Computed values

[DFT-LDA] LaYScAlO6 (R3), -1% uniaxial strain along [11-20]: energy relative to the unstrained cell = 0.902 meV/atom, uniaxial stress, positive in tension = -2.409 GPa
[rMS-RPBEl] CdS (P3121): volume = 23.1 Å³ per atom [observed: CdS (F-43m): volume = 24.81 Å³/atom (diffraction)]
[GGA-PBEsol] Ga2SiSe (I-42d, tetragonal), [100]–[001] shear strain: +1.5%: onset of strong absorption (10 per μm) = 1.684 eV, reflectance at 589 nm = 43.98 %, refractive index at 589 nm = 4.194, extinction coefficient at 589 nm = 1.724, refractive index at 193 nm = 1.018, extinction coefficient at 193 nm = 2.457
[GGA-PBEsol] LaBiS (P4/nmm), -1.6% biaxial strain in the (001) plane: energy relative to the unstrained cell = 9.173 meV/atom, mean in-plane stress, positive in tension = -3.377 GPa
[MACE-MPA-0+D3(BJ) (machine-learned potential)] BaBi2O4 (R-3m, rhombohedral): lowest optical phonon at the zone centre (negative if imaginary) = 42.70 cm⁻¹
[TM] FeTi2Si2 (Immm, orthorhombic): density of states within about 0.2 eV of the Fermi level = 0.721 states/eV per atom
[PBEsol+DMFT] Co3Rh5 (P4/mmm, tetragonal): largest lasting moment of a d shell in the paramagnet = 0.795 μB, largest instantaneous moment of a d shell = 1.685 μB, mass enhancement of the quasiparticles = 1.822
[GGA-PBEsol] Ni7Cd (Fm-3m, cubic): calculated band gap = 0.00 eV
[WC] MgCu2SnTe4 (I-42m, tetragonal): volume = 29.7 Å³ per atom
[GGA-PBEsol] Cu3AlGa2Te6 (P31m, trigonal): volume = 26.9 Å³ per atom
[HSE] URhAl (P-62m, hexagonal), under uniaxial strain of +0.75% in the [0001] direction: net moment = 0.75 μB per atom [observed: unstrained URhAl (P-62m): saturation moment per atom = 0.35 μB (single crystal, 2 K, SQUID magnetometry)]
[GGA-PBEsol] Sn2CdBi2 (I4/mmm, tetragonal): lattice constant a = 4.130 Å, lattice constant c = 17.16 Å, density = 8.714 g/cm³, mean distance to the nearest neighbour = 3.094 Å